Computed values

At the r2SCAN level, rhombohedral HfNbC$_2$ (space group R$\bar{3}$m) (on the lattice of HfZrC2) shows a lowest zone-centre optic mode frequency (negative when imaginary) of 112.2 1/cm. According to PBEsol, trigonal ScInGaN$_3$ (space group P3m1) has a Debye temperature derived from elastic moduli of 584.8 K. According to WC, D022 tantalum trialuminide (space group I4/mmm) has an atomic volume of 15.6 Å³ per atom. Experiment gives TaAl3 (I4/mmm) a volume of 15.75 Å³/atom (293 K, diffraction). At the PBEsol level, rosiaite (lead metaantimonate) (remark: doubtful) shows a directionally averaged lattice thermal conductivity κ$_L$ at 300 K of 5.445 W/m-K, a lattice thermal conductivity perpendicular to the c axis at 300 K of 6.886 W/m-K, a lattice thermal conductivity parallel to c (300 K) of 2.564 W/m-K and a mean phonon thermal conductivity κ$_{ph}$ at 300 K, excluding phonon-isotope scattering of 5.470 W/m-K. At the LDA level, PbTiS3 (space group P4mm) (remark: doubtful: it relaxed to a cell whose proportions differ from the given one's by over 8%) shows an atomic volume of 21.4 Å³ per atom. According to RPBE, cubic Ba (barium) (space group Im$\bar{3}$m) has a computed bandgap energy of 0.00 eV. Experimentally, Ba (Im-3m) has a band gap of 0 eV (a metal, no gap). At the PBEsol level, Na2BeO2 (space group I4/mmm) shows an average electron effective mass of 0.43 m_e. At the PET-OMat-S (machine-learned potential) level, tetragonal Mo$_2$RhAl$_5$ (space group P4/mmm) shows an atomic volume of 15.1 Å³ per atom. At the GW (G0W0 from PBE) level, NaCl-type calcium sulfide (+2% uniaxial strain along [001]) shows a computed bandgap energy of 4.12 eV. Measurements on unstrained CaS (Fm-3m) find a band gap of 4.43 eV (roughly, an indirect gap between Γ and X, at an unstated temperature). At the PBEsol level, tetragonal MoAg (space group P4/nmm) shows a computed bandgap energy of 0.00 eV. According to r2SCAN, AgAl5 (space group P2/m) has a DOS near E$_F$ (about ±0.2 eV) of 0.363 states/eV per atom, an orientationally averaged unscreened plasma frequency of 8.967 eV and a (ρλ)_avg over directions of 7.728 10⁻¹⁶ Ω m². At the r2SCAN level, trigonal Ta$_3$WC$_2$ (space group P3m1) shows an atomic volume of 13.4 Å³ per atom.